Computed values

The neutral point defect Zr$_\text{Au}$ (site 1 of 2) in Zr$_3$Ti$_3$Au$_2$ (Pmm2) (32-atom cell, chemical potentials of the pure elements) was studied in r²SCAN, where its formation energy E$_f$ equals 2.52 eV.
the HfZr$_5$In$_4$ (110) surface (P4/mmm) (film 6.6 angstroms in thickness) was studied in r²SCAN, where its D(E) averaged from about 0.2 eV below to about 0.2 eV above E$_F$ equals 1.119 states/eV per atom.
barium nickelate (P6$_3$mc) was studied in r²SCAN0 (remark: doubtful), where its calculated widest DOS gap near the Fermi level E$_F$ equals 4.356 eV and its calculated energy of the lowest unoccupied state relative to the highest occupied state equals 4.356 eV.
Co$_4$PdNi (P3m1) was studied in EAM (force field), where its elastic constant C$_{44}$ equals 52.73 GPa, its Voigt-Reuss-Hill Poisson ratio ν$_{VRH}$ equals 0.350, its longitudinal wave speed c$_L$ in a polycrystal equals 5.182 km s⁻¹, its transverse acoustic velocity v$_T$ in polycrystalline form equals 2.488 km s⁻¹ and its Θ$_D$ (elastic) equals 365.3 K.
Within WC, Sn substituting for Ga in SrGaSiH (P3m1) (1 in 9) (remark: doubtful: it includes the strain energy of another functional's geometry) is found to have a substitution energy of 1.21 eV.
B2 RhGa (Pm-3m) was studied in GGA-PBEsol, where its average volume per atom equals 13.4 A^3/atom. Experimentally, RhGa (Pm-3m) has a volume of 13.55 Å³/atom (diffraction).
The point defect Te$_\text{I}$ (3-fold site) in Rb$_2$NbBr$_2$I$_4$ (C2/m) (1/16 substitution) was studied in SG4, where its D(E) averaged from about 0.4 eV below to about 0.4 eV above E$_F$ equals 0.674 states/eV per atom.
The (100) face of lithium hexafluoroplatinate(IV) (P4$_2$/mnm) (film 7.0 angstroms in thickness) was studied in HISS, where its calculated bandgap energy equals 1.34 eV.